DFT results

Compound & Symmetry & System & measured & Theory & Volume [Å³/atom] \\
\hline
Pt$_{2}$PdNiGe$_{4}$ & Pm & uniaxially strained by -1.5% along [001] & - & PET-OMat-S (machine-learned potential) & 16.0 \\
Mn$_{23}$B$_{3}$C$_{3}$ & R3m & - & - & DFT-PBE & 9.8 \\
ZnIn$_{2}$GeO$_{6}$ & P$\bar{6}$m2 & - & - & MACE-MPA-0 (machine-learned potential) & 12.5 \\
CoAg$_{3}$Cu$_{2}$ & P4mm & at a pressure of 4.5 GPa & - & EAM (force field) & 14.1 \\
NaInS2 & I-42d & - & NaInS2 (R-3m): volume = 20.76 Å³/atom (diffraction) & PET-MAD-S 1.6 (machine-learned potential) & 26.5 \\
ordered CuIn$_{0.5}$Ga$_{0.5}$Se$_{2}$ & C2 & - & - & DFT-PBE & 24.1 \\
Zn5S4Te & I-4m2 & - & - & DFT-PBEsol & 20.8 \\
C15 YCo$_{2}$ & - & - & volume = 15.65 Å³/atom (diffraction) & DFT-PBE & 15.4 \\
vacancy-ordered double perovskite cesium chloroplatinate & Fm-3m & - & volume = 29.41 Å³/atom (diffraction) & DFT-PBE & 33.4 \\
CsPbF3 & Amm2 & - & CsPbF3 (Pm-3m): volume = 21.77 Å³/atom (diffraction) & DFT-PBE & 23.2 \\
InGaSb2 & P3m1 & - & - & DFT-PBEsol & 31.6 \\
ordered TlCl$_{0.8}$I$_{0.2}$ & P4/mmm & - & - & DFT-PBE & 35.5 \\
ZrTaN$_{2}$ & P$\bar{3}$m1 & - & - & DFT-PBEsol & 11.4 \\
Fe$_{2}$Co$_{4}$CdSi & R$\bar{3}$m & - & - & PET-OMat-S (machine-learned potential) & 12.1 \\
Zr$_{3}$N$_{2}$ & R$\bar{3}$c & -1.5% (10$\bar{1}$0) biaxial strain & - & DFT (r2SCAN) & 14.2 \\
TiBi$_{2}$S$_{6}$ & Fdd2 & - & - & DFT-PBEsol & 30.5 \\
Na2Ti3VO9 & C2/m & - & - & PBE+U & 12.6 \\
ZnSnO$_{3}$ & R3m & -1.2% (0001) biaxial strain & - & r2SCAN+rVV10 & 11.7 \\
GaAl$_{2}$P$_{3}$ & I$\bar{4}$m2 & +2% (100) biaxial strain & - & DFT (LDA) & 20.7 \\
ordered Mg$_{0.25}$Cd$_{0.5}$Hg$_{0.25}$Se & Pmm2 & uniaxially strained by -3% along [010] & - & DFT-PBE & 29.0 \\
ZrSi & Cmmm & - & ZrSi (Cmcm): volume = 17.49 Å³/atom (diffraction) & PET-OMat-S (machine-learned potential) & 18.2 \\
Al2PAs & R3m & +1% biaxial strain in the (0001) plane & - & r2SCAN+D3(BJ) & 21.8 \\
layered LCO & - & - & volume = 8.04 Å³/atom (298 K, diffraction) & DFT-PBE & 8.3 \\
WTiO$_{4}$ & I$\bar{4}$m2 & at a pressure of 5 GPa & - & DFT-PBEsol & 10.5 \\
Sr$_{2}$NBr & R$\bar{3}$m & - & volume = 24.37 Å³/atom (diffraction) & DFT-PBEsol & 23.9 \\
ordered Sn$_{0.5}$Ge$_{0.5}$O$_{2}$ & Cmmm & - & - & DFT-PBEsol & 10.8 \\
ordered Si$_{0.5}$Sn$_{0.5}$ & Imm2 & +2.4% (001) biaxial strain & - & DFT (LDA) & 26.4 \\
RbAu$_{3}$Se$_{2}$ & P$\bar{3}$m1 & - & volume = 28.17 Å³/atom (diffraction) & PBEsol+D3(BJ) & 24.9 \\
ordered Mg$_{0.5}$Zn$_{0.5}$O & C2 & uniaxially strained by +1.5% along [010] & - & MACE-MPA-0 (machine-learned potential) & 12.3 \\
BaAl2 & P4/nmm & - & - & DFT (r2SCAN) & 29.5 \\
LaAuO2 & P-6m2 & - & - & DFT-PBE & 18.7 \\
Ag$_{2}$I$_{3}$ & R$\bar{3}$c & at a pressure of 8 GPa & - & MACE-MPA-0 (machine-learned potential) & 27.2 \\